crystal & space group & case & functional & remark & result & experiment \\
\hline
In$_{2}$PAs & P$\bar{4}$m2 & +2% uniaxial strain along [001] & GFN1-xTB (tight binding) & - & lowest optical phonon at the zone centre (negative if imaginary) 35.28 cm⁻¹ & - \\
MnSnTa$_{2}$O$_{8}$ & C2/m & spins alternating (110) planes & DFT-PBEsol & - & largest spin moment on one atom 4.409 μB; energy relative to the ferromagnetic start -4.93 meV per Mn atom & - \\
Ru & Fm$\bar{3}$m & - & DFT-PBE & - & elastic constant C44 241.5 GPa; Poisson's ratio (Hill average) 0.252; longitudinal speed of sound in a polycrystal 6.737 km/s; transverse speed of sound in a polycrystal 3.881 km/s; elastic Debye temperature 534.7 K & Ru (A3, P63/mmc): Debye temperature 580 K; Ru (P63/mmc): Poisson's ratio 0.245 (single crystal, Hill average of measured single-crystal constants), longitudinal speed of sound 6530 m/s; Ru (hcp, P63/mmc): transverse speed of sound 3740 m/s \\
ScLuO$_{3}$ & P3m1 & +2.4% biaxial strain in the (0001) plane, other dimensions held & DFT-PBEsol & without LO-TO splitting & highest zone-center phonon 534 cm⁻¹ & - \\